Formula; Symmetry; System; experiment; Theory; Remark; Result
rhombohedral RuNiGe4; R-3m; -; -; MACE-MPA-0 (machine-learned potential); -; bulk modulus B_0 122 GPa
trigonal CaCuAlSb2; P3m1; +0.75% equibiaxial strain in (0001); -; DFT-PBEsol; -; "D(E) averaged from about 0.2 eV below to about 0.2 eV above E_F 0.105 states/eV per atom; E(ε) − E(0) 0.977 meV atom⁻¹; half-trace of the in-plane stress tensor (compression negative) 0.939 GPa"
hexagonal AgCu2Sn; P-6m2; +1.6% biaxial strain in (0001), no Poisson relaxation; -; DFT (LDA); -; "D(E) averaged from about 0.2 eV below to about 0.2 eV above E_F 0.423 states/eV per atom; average band velocity magnitude at E_F 9.120 10⁵ m/s; E(ε) − E(0) 6.125 meV atom⁻¹; half-trace of the in-plane stress tensor (compression negative) 3.354 GPa"
cubic Co3ZnN; Pm-3m; AFM stacking of FM (111) layers; -; DFT-PBE; -; magnetic moment 0.00 Bohr magnetons per atom
orthorhombic SrNiO2; Cmcm; FM spin arrangement; SrNiO2 (Cmcm): volume 14.34 Å³/atom (diffraction); DFT-PBEsol; -; V/N 13.7 Å³ per atom
tetragonal Hf3Nb2O10; I4/mmm; -; -; PET-MAD-S 1.6 (machine-learned potential); -; V/N 10.6 Å³ per atom
monoclinic ordered W0.6Mo0.4; C2/m; -; -; EAM (force field); -; V/N 15.9 Å³ per atom
rhombohedral ordered Hf0.5Zr0.5; R-3m; at p = 3 GPa; -; DFT-PBE; -; "D(E) averaged from about 0.2 eV below to about 0.2 eV above E_F 1.474 states/eV per atom; average band velocity magnitude at E_F 4.634 10⁵ m/s; relative enthalpy ΔH vs. the P-6m2 polymorph 58.56 meV atom⁻¹"
tetragonal Ba3Zr2Te7; I4/mmm; -; -; DFT (r2SCAN); -; D(E) averaged from about 0.4 eV below to about 0.4 eV above E_F 0.146 states/eV per atom
trigonal CdCo3O4; P3m1; -; -; SevenNet-l3i5 (machine-learned potential); -; V/N 13.2 Å³ per atom
211 MAX phase Ti2AlC; -; -; -; DFT-PBE; -; D(E) averaged from about 0.2 eV below to about 0.2 eV above E_F 0.342 states/eV per atom
NiAs-type TiS; -; -; -; LDA (VWN); -; "D(E) averaged from about 0.2 eV below to about 0.2 eV above E_F 0.579 states/eV per atom; average band velocity magnitude at E_F 2.773 10⁵ m/s"
AlB7Sb8; P-6m2; -; -; PBE+D3(BJ); -; formation energy from the elements 0.92 eV per atom
GeS; -; isolated sheet, in-plane ε_xx = ε_yy = -3%; -; HSE06@PBE; -; conduction band minimum below the vacuum level 3.19 eV
ZnSn2GeO4; Cm; -; -; SCAN; -; m_e* 1.47 mₑ
monoclinic PtPd2NiSi4; Pm; -; -; DFT (r2SCAN); doubtful: the k-mesh, or the interpolation on it, may be too coarse; D(E) averaged from about 0.2 eV below to about 0.2 eV above E_F 0.257 states/eV per atom